First-principles data

compound, symmetry, case, functional, calculated band gap [eV], lab value
(110) MgYPdAg surface, F-43m, d_slab = 16.8 Å, PBEsol, 0.00, -
(100) Ru4NiSi5 surface, C2/m, d_slab = 11.7 Å, HSE06, 0.00, -
Ag3Te2, P-421m, -, HSE06, 0.00, -
1T-HfSe2, P-3m1, "sheet, 4 layers", LDA, 0.39, bulk HfSe2 (P-3m1): band gap 1.1 eV
(11-20) InSnSb surface, P3m1, d_slab = 4.3 Å, r2SCAN+SOC, 0.00, -
Pt2NiCu3, -, "(001) film, about 11 Å thick (on the ordered crystal's own axes), with Ru for the outermost Cu", HSE06, 0.00, -
TaWMo, I4mm, -, PBEsol, 0.00, -
(100) CdSnWO6 surface, P4_2nm, d_slab = 7.3 Å, HSE06, 3.90, -
KPbBi, P63mc, -, r2SCAN, 0.32, -
MgZr2Pt, P4mm, -, PBEsol, 0.00, -
tetragonal LaVO4, I41/amd, -, HSE06, 4.65, "LaVO4 (monoclinic monazite, P21/c): band gap 3.5 eV (powder)"
(110) Ti2Ta2NbRu5 surface, P4/mmm, d_slab = 8.6 Å, MGGAC, 0.00, -
BiAsSe3, R3m, -, r2SCAN+rVV10, 0.56, -
LaPt3Al2, Cmcm, "(110) surface, 6.3 Å film", SCAN+rVV10, 0.00, -
(110) Sc3Ir2Cu surface, P4/mmm, d_slab = 8.9 Å, HSE03+SOC, 0.00, -
Ti4SiBi2, -, "(101)-cut slab, ≈9-Å-thick layer, indices in the ordered crystal's lattice basis", r2SCAN, 0.00, -
(100) CsRb4F5 surface, C2/m, d_slab = 17.4 Å, r2SCAN, 4.68, -
InGaAs2, Cmmm, -, HSE12s+SOC, 0.70, "Ga0.5In0.5As (alloy, F-43m): band gap 0.72 eV (polycrystal, 300 K, direct, n = 5e16 to 2.5e18 cm-3, photoconductivity)"
VTlF2, R-3m, "(11-20) surface, 6.5 Å film", HSEsol, 0.00, -
Ru3PtGeSi3, -, "(110)-cut slab, film thickness ~11 Å", HISS, 0.00, -
(11-20) Pb3CdSnS5 surface, R3m, d_slab = 4.1 Å, HSE06, 2.52, -
Ga2MnWO8, Cmmm, -, r2SCAN, 0.99, -
(110) NiAsO4 surface, I4_1md, d_slab = 13.2 Å, HSE06, 1.27, -
CeAgSi2, Cmcm, -, PBEsol, 0.00, -
RhIn2, I4/mcm, -, PBEsol+DMFT, 0.00, -
(11-20) TlCrVI6 surface, P312, d_slab = 14.2 Å, HISS, 1.63, -
(110) RuRh2Pd surface, P4/mmm, d_slab = 5.7 Å, r2SCAN, 0.00, -
(11-20) Pd2In3 surface, P-3m1, d_slab = 4.5 Å, HSE06, 0.00, -
AgP2F12, P-1, "sheet, 1 layer", r2SCAN+D3(BJ), 0.00, -
(110) HgPb2Br4 surface, C2/m, d_slab = 8.4 Å, HSEsol, 3.22, -
(110) La4SbSe2S surface, Imma, d_slab = 12.2 Å, HSE06, 0.00, -
TlCdInBr6, -, "(11-20)-cut slab, film thickness ~10 Å", HISS+SOC, 4.07, -